Within PBE, Hf2CoCu in P4/mmm (lattice parameters set to Ti2CoCu values) is found to have a density of states within about 0.2 eV of the Fermi level of 0.722 states/eV per atom, a mean Fermi velocity of 4.607 10⁵ m/s and a largest spin moment on one atom of 0.000 μB.

K2TaSbO6 in Fm-3m was studied in PBEsol, where its lowest optical phonon at the zone centre (negative if imaginary) equals 137.9 cm⁻¹, its mean electronic relative permittivity equals 4.554, its long-wavelength refractive index (mean over directions) equals 2.134 and its birefringence (extraordinary less ordinary index) equals 0.000.

Within HSE06@PBE, Cs3RbCl4 in Cmmm (biaxially strained by +1% in the (001) plane) is found to have a calculated smallest direct gap of 6.125 eV.

AlH3 in R-3c (at 3 GPa) was studied in r2SCAN, where its lowest optical phonon at the zone centre (negative if imaginary) equals 328.5 cm⁻¹.

vacancy-ordered double perovskite Cs2SnCl6 in Fm-3m (+0.8% uniaxial strain along [001]) was studied in r2SCAN+D3(BJ), where its calculated smallest direct gap equals 3.114 eV. Measurements on unstrained Cs2SnCl6 (cubic vacancy-ordered perovskite, Fm-3m) find an optical gap of 4.4 eV (powder, optical absorption).

Within mBJ, Pb2SrTi3O9 in Amm2 (lattice parameters set to Ba2SrTi3O9 values) is found to have a mean electron effective mass of 1.05 m_e.

Within PET-MAD-S 1.6 (machine-learned potential), SrPbNb2O6 in P4/mmm (+2% uniaxial strain along [001]) is found to have a volume of 13.4 Å³/atom.

Within PBEsol, hexagonal WC in P-6m2 (+1.2% shear strain between [1-100] and [11-20]) is found to have a density of states within about 0.2 eV of the Fermi level of 0.146 states/eV per atom, an energy relative to the unstrained cell of 1.044 meV/atom and a shear stress of 2.743 GPa.

Ba2BiTaO6 in Pmm2 (+1% uniaxial strain along [001]) was studied in GLLB-SC (remark: doubtful), where its mean electron effective mass equals 1.57 m_e.

InGa3S4 in P3m1 was studied in PET-OMat-S+D3(BJ) (machine-learned potential), where its shear modulus (Hill average) equals 21.09 GPa, its Young's modulus (Hill average) equals 52.31 GPa, its elastic constant C11 equals 100.7 GPa, its elastic constant C12 equals 28.30 GPa, its elastic constant C13 equals 10.80 GPa and its elastic constant C33 equals 39.12 GPa.

Within PBE, a nanosheet of HfSTe (under an in-plane biaxial strain of +2.25%) (remark: without LO-TO splitting) is found to have a highest zone-center phonon frequency of 284 cm-1.

Within r2SCAN, MgSnGe2N4 in Cm (at 10 GPa) is found to have a longest distance from Mg to its first shell of neighbours of 2.111 Å and a change in volume of -7.492 %.

Ti4SSe6Te in P3m1 (lattice parameters set to Hf4SSe6Te values) was studied in PBE+D3(BJ) (remark: doubtful), where its density of states within about 0.4 eV of the Fermi level equals 0.369 states/eV per atom.

W3MoSe3Te5 in Pm (ε_[010] = +1.6%, uniaxial) was studied in r2SCAN+D3(BJ), where its longest distance from Se to its first shell of neighbours equals 2.694 Å.

WMoSe4 in P-6m2 was studied in rev-vdW-DF2, where its hole mass (harmonic mean over directions) equals 0.929 m_e.

TaNbCN in R3m was studied in r2SCAN (remark: doubtful: it includes the strain energy of another functional's geometry), where its energy relative to the Pm structure equals -52.06 meV/atom.

InB3P4 in P-43m (+1.6% uniaxial strain along [111]) was studied in PBE, where its energy relative to the unstrained cell equals 2.416 meV/atom and its uniaxial stress, positive in tension equals 3.302 GPa.

Within PBE, IrAl3 in Pm-3m (remark: doubtful: it includes the strain energy of another functional's geometry) is found to have an energy relative to the Pmm2 structure of -32.97 meV/atom.

Within PBE, Li4AgCl5 in R-3m (+2% uniaxial strain along [11-20]) is found to have a calculated smallest direct gap of 3.341 eV.

ZnCl2 in R-3m was studied in HSE06, where its calculated band gap equals 5.49 eV.

Within HSE06@PBE, Sr2ZrSnO6 in P4mm is found to have a calculated band gap of 4.42 eV.

InScN2 in P3m1 (lattice parameters set to YScN2 values) was studied in PBEsol, where its hole mass (harmonic mean over directions) equals 0.419 m_e.

Ga2SeS in P6_3mc was studied in HSE06@PBE, where its calculated band gap equals 2.05 eV.

Within MACE-MPA-0 (machine-learned potential), Zr2CN in P4/mmm (uniaxial [001] strain of +3%, laterally clamped) (remark: without LO-TO splitting) is found to have a highest zone-center phonon frequency of 386 cm-1.